Compound  Symmetry  System  Method  Remark  Computed band gap [eV]  expt.
TaSnS4 (tantalum tin sulfide)  P2/m, #10  atomically thin sheet, thickness of 2 layers  rev-vdW-DF2  -  0.0  -
Cd2TiSnO6 (cadmium titanium tin oxide)  R3, #146  -  hybrid DFT (HSE06)  -  3.7  -
B2NAs  C2/m, #12  (010) surface plane, thickness t = 3.9 Å  r²SCAN+rVV10  -  0.0  -
NbP (niobium phosphide)  P-6m2, #187  (11-20) surface plane, thickness t = 8.2 Å  DFT-LDA  -  0.0  bulk NbP (I41md): band gap 0 eV (a metal, no gap)
GeSiO4  C2221  -  HSE06@PBE  -  6.3  -
LiGe2N3  Cmc21  -  DFT (PBEsol)  -  2.9  band gap 3.9 eV (powder, diffuse reflectance)
AgCl (silver chloride)  -  (001)-cut slab, approximately 11 Å thick, with Na on the outermost Ag sites  vdW-DF-cx  -  1.7  -
wurtzite SiGe  P63mc  -  DFT (r2SCAN)  -  0.7  Si0.5Ge0.5 (alloy, amorphous): optical gap 1.43 eV (film, hydrogenated a-Si,Ge:H, about 50 at.% Ge, magnetron sputtered, Tauc plot)
ordered W0.5Mo0.5O3  Pmn2_1, #31  -  HSE06@PBE  -  2.8  -
t-zirconia  -  (100) surface plane, thickness t = 7.2 Å  DFT (PBEsol)  -  3.4  bulk ZrO2 (tetragonal, P42/nmc): band gap 5.8 eV
GaAl5N6 (gallium aluminum nitride)  P31m, #157  -  HSE06@PBE  -  4.9  -
PbMnCl2I2  P2/m, #10  atomically thin sheet, 1-layer slab  hybrid DFT (HSE06)  doubtful: the step to a band edge, which was taken from another method's bands, may not hold here  3.7  -
LaOs2Si2  I4/mmm  (100) surface, 4.2 Å film  WC  -  0.0  -
AlNbO4 (aluminum niobate)  Cmmm, #65  (010) surface plane, thickness t = 9.7 Å  HSE06@PBE  -  3.5  -
Mo3SnTe8 (molybdenum tin telluride)  Pm, #6  -  PBE+D3(BJ)  -  0.0  -
ordered SnS0.5Se0.5  R-3m, #166  (11-20) surface plane, thickness t = 4.1 Å  MS2  -  1.4  -